Computed values

Within DFT (LDA), monoclinic ordered PtGe₀.₅Si₀.₅ (010) in P2₁/m, monoclinic (slab thickness = 3.6 Å) is found to have a workfunction of 5.04 eV.
Y substituting for Hf in HfTaS3Se in P3m1 (1 in 4) was studied in PET-OMAD-S (machine-learned potential) (remark: doubtful: it includes the strain energy of another functional's geometry), where its energy of substitution equals 0.34 eV.
TaNbGa6 in Cmme was studied in DFT (PBE), where its cell volume per atom equals 16.1 A^3/atom.
Within DFT (PBE), an arsenic atom occupying a selenium lattice site (As_Se) in a sheet of ordered In₀.₅Ga₀.₅S₀.₅Se₀.₅ (1 of 9 replaced) is found to have a unit-cell edge length a of 3.825 Å, a thickness between the outermost atoms of 5.318 Å, an average bond length at the dopant site (3 nearest neighbors) of 2.645 Å and an areal strain based on area per atom of -1.214 %.
tetragonal Cd₃STe₂ (100) in I4̄m2, tetragonal (slab thickness = 4.5 Å) was studied in HSE06@PBE, where its valence band maximum below the vacuum level equals 5.81 eV.
The (100) surface of rutile WO2 in P42/mnm (7.5 Å film) was studied in DFT (PBEsol), where its electronic density of states near the Fermi level (within about 0.2 eV) equals 0.394 states/eV per atom.
Within DFT (LDA), rhombohedral Sb₂STe₂ in R3m, rhombohedral is found to have a computed electronic band gap of 0.43 eV.
A 2D form of In₂Al₄Te₃Se₃ was studied in PET-MAD-S 1.6 (machine-learned potential), where its enthalpy of formation equals -0.60 eV atom⁻¹.
Within DFT (PBE), tetragonal WGeSi in I4mm, tetragonal is found to have a bulk modulus B_0 of 196 GPa.
Within DFT (PBEsol), CoAl in R-3m is found to have a magnetization M of 0.34 Bohr magnetons per atom.
Within DFT (PBE), a neutral indium vacancy (V_In) in cubic spinel cadmium indium oxide (supercell size: 28 atoms) is found to have a total magnetization of the cell of 3 μ_B and a highest spin magnetic moment among all atomic sites of 0.375 μ_B.
Within DFT (PBE), monoclinic yttrium orthoniobate in P2/c, monoclinic is found to have a unit-cell edge length a of 5.135 Å, a b-axis lattice constant of 5.489 Å and a c lattice constant of 5.342 Å.
Within rVV10, a vanadium atom occupying a tungsten lattice site (site 2 of 4) in monoclinic ordered WSe₁.₂₅Te₀.₇₅ in Pm, monoclinic (1 of 8 replaced) is found to have a unit-cell edge length a of 5.962 Å, a b-axis lattice constant of 3.454 Å, a c lattice constant of 13.58 Å, an average bond length at the dopant site (6 nearest neighbors) of 2.593 Å and a relative change in volume per atom of -0.451 %.
Within DFT (LDA), the (11-20) surface of ScGaO3 in R3c (7.7 Å film) is found to have a valence band maximum below the vacuum level of 6.93 eV.
trigonal Si₃GeSn₂ in P3m1, trigonal was studied in DFT (PBEsol), where its electronic density of states near the Fermi level (within about 0.4 eV) equals 0.056 states/eV per atom.
Within DFT (PBEsol), tetragonal ordered Hf₀.₂₅Zr₀.₇₅O₂ in I4̄2m, tetragonal (remark: doubtful) is found to have an average distance from each atom to its closest neighbor of 2.066 Å and a mean interatomic distance between hafnium and its 4 nearest neighbouring atoms of 2.081 Å.
A bismuth atom occupying a titanium lattice site (Bi_Ti) in a sheet of titanium(IV) selenide (doped with 25% bismuth) was studied in DFT (PBE), where its workfunction equals 5.55 eV.
C11b CuHf₂ (001) (slab thickness = 5.6 Å) was studied in SevenNet-l3i5 (machine-learned potential), where its surface energy per unit area equals 1.79 J/m^2.
A sheet of SnBiSbTe4 in R3m (2 layers) was studied in hybrid DFT (HSE06) (remark: doubtful), where its valence band maximum below the vacuum level equals 5.13 eV.
Within DFT (r2SCAN), hexagonal Pt₅La in P6/mmm, hexagonal is found to have a computed electronic band gap of 0.00 eV. Experiment gives it a band gap of 0 eV (CaCu5 type, a metal, no gap).
Within DFT (LDA), zinc-blende gallium(III) phosphide (110) (slab thickness = 3.9 Å) is found to have an electron affinity of 4.00 eV. Experiment gives the (110) surface of GaP (F-43m) an electron affinity of 3.74 eV ((110) face, photoemission ionisation energy less the band gap).
Within r2SCAN+rVV10, a 2D form of monoclinic ordered Sn₀.₅Ge₀.₅Se₀.₅Te₀.₅ in Pm, monoclinic (1L) (remark: doubtful) is found to have an average electron effective mass of 0.21 m_e.
Within HSE06@PBE, a 2D form of orthorhombic lead(II) selenide in Cmcm, orthorhombic (3-layer stack) is found to have a computed E_g^dir of 1.435 eV. In the lab, bulk PbSe (rocksalt, Fm-3m) shows a smallest direct gap of 0.29 eV (300 K, direct).
The (0001) surface of α-Al2O3 in R-3c (8.7 Å film) was studied in DFT (PBE), where its average distance from each atom to its closest neighbor equals 1.807 Å, its geometric slab thickness excluding atomic radii equals 6.758 Å and its min. internuclear distance equals 1.704 Å.
orthorhombic SnHfO₄ in Cmmm, orthorhombic was studied in DFT (PBEsol), where its unit-cell edge length a equals 6.772 Å, its b-axis lattice constant equals 6.824 Å and its c lattice constant equals 3.197 Å.
fcc Ir in Fm-3m was studied in DFT (PBEsol), where its electronic density of states near the Fermi level (within about 0.4 eV) equals 0.866 states/eV per atom.
A copper atom occupying a zinc lattice site (Cu_Zn) (site 1 of 5) in trigonal Zn₅CdO₆ in P3m1, trigonal (1 of 15 replaced) was studied in PBE+U+D3(BJ), where its total magnetization of the cell equals 1.001 μ_B and its highest spin magnetic moment among all atomic sites equals 0.759 μ_B.
Within DFT (PBE), an arsenic atom occupying a tin lattice site (As_Sn) (next to 3 Ge and 1 Sn) in trigonal Sn₃Ge₂Si in P3m1, trigonal (1 of 12 replaced) is found to have a unit-cell edge length a of 4.351 Å, a c lattice constant of 10.60 Å, an average bond length at the dopant site (4 nearest neighbors) of 2.647 Å and a relative change in volume per atom of -0.672 %.
A neutral In-on-Al antisite (site 2 of 2) in InGa2Al2N5 in Cm (30-atom cell) was studied in DFT (r2SCAN), where its mean radial shift ⟨Δr⟩ of the defect's first neighbours (negative if inward) equals 0.202 Å and its greatest distance moved by any host atom equals 0.204 Å.
S substituting for N in Si2N2O in Cmc21 (1 in 12) was studied in DFT (PBE), where its energy of substitution equals 4.80 eV.
Within DFT (PBE), an arsenic atom occupying a selenium lattice site (As_Se) (site 3 of 4) in orthorhombic ordered Ta₀.₅Nb₀.₅WSe₄ in Pmm2, orthorhombic (1 of 16 replaced) is found to have an electronic density of states near the Fermi level (within about 0.4 eV) of 0.376 states/eV per atom.
Within DFT (PBE), a neutral oxygen vacancy (V_O) in stishovite (silicon dioxide) ((001) biaxial strain ε = +1.2%, 24-atom cell, Si-rich limit) is found to have a ΔE_f of 2.27 eV.